Simulation summary

When Zr5SiN8 (space group R-3m) is calculated with GGA-PBE, the computed energy band gap is 0.75 eV.
We ran r²SCAN on Pb4S3Se (space group R-3m) (-4.5% (0001) biaxial strain) and found that its computed energy band gap is 0.00 eV.
We ran GGA-PBEsol on Al3PAsSb (space group Cm) (remark: doubtful) and found that its average ε_∞ is 10.09 and its direction-averaged n(0) is 3.177.
We ran r²SCAN on La2SSe2 (space group P-6m2) (+2.4% equibiaxial strain in (10-10), other strain components zero) and found that its computed min. direct gap is 1.866 eV.
We ran SevenNet-0 (machine-learned potential) on Mg2SSe (space group Cm) and found that its mean atomic volume is 25.0 A^3/atom.
In the lab, SiC (hexagonal (α)) shows a shear modulus of 192 GPa (ceramic, 293 K, high purity, hot-pressed powder). In the lab, SiC (hexagonal, P63mc) shows a Young's modulus of 448 GPa. We ran GGA-PBEsol on SiC (space group R-3m) and found that its Hill shear modulus is 160.8 GPa, its modulus of elasticity (Hill average) is 380.1 GPa, its elastic stiffness constant C11 is 468.4 GPa, its elastic stiffness constant C12 is 80.34 GPa and its elastic stiffness constant C13 is 48.03 GPa.
When klockmannite CuSe is calculated with PBE+D2, the near-Fermi-level density of states (DOS, window half-width ≈ 0.4 eV) is 0.330 states/eV per atom.
We ran PBE+D3(BJ) on MoAs2 (space group I4/mmm) and found that its heat of formation is -0.06 eV per atom.
When an atomically thin sheet of GaTe (+1.2% in-plane biaxial strain) is calculated with DFT-LDA, the lowest Γ-point phonon frequency excluding acoustic modes (imaginary reported as negative) is 44.26 1/cm.
We ran GGA-PBE on KLaTi2O6 (space group Fm-3m) and found that its mean atomic volume is 12.2 A^3/atom.
We ran B3LYP on InAlAsSb (space group P3m1) and found that its computed min. direct gap is 0.825 eV.
We ran PET-OMAD-S (machine-learned potential) on OsSe2 (space group Pa-3) (remark: without LO-TO splitting) and found that its highest phonon wavenumber at q = 0 (without LO–TO splitting) is 266 1/cm.
As measured, unstrained LaAlO3 (Pm-3m) has a volume of 11.08 Å³/atom (diffraction). We ran PET-OMAD-S (machine-learned potential) on cubic LaAlO3 (space group Pm-3m) (ε_[110] = -2%, uniaxial) and found that its mean atomic volume is 10.8 A^3/atom.
We ran GGA-PBE on TiSiC2 (space group P6_3mc) (ε_[0001] = +1.5%, uniaxial) and found that its strain energy per atom is 2.489 meV/atom and its longitudinal stress in uniaxial tension (+) or compression (−) is 4.720 GPa.
Measurements on BN (F-43m) at ambient pressure find a static permittivity of 7.1 (300 K, infrared reflectivity). We ran GGA-PBEsol on BN (space group F-43m) (at 4.5 GPa) and found that its static relative permittivity is 6.8.
When Zr2TiGeO8 (space group Cm) (+3% equibiaxial strain in (100), other strain components zero) is calculated with TPSS (remark: doubtful), the reciprocal of the direction-averaged inverse hole effective mass is 7.291 mₑ.